How well do first-principles methods describe C2H8ClNS (P21/c)?

Volume
- expt.: 10.78 Å³/atom (173 K, diffraction)
- calculated, r2SCAN+rVV10: 10.33 Å³/atom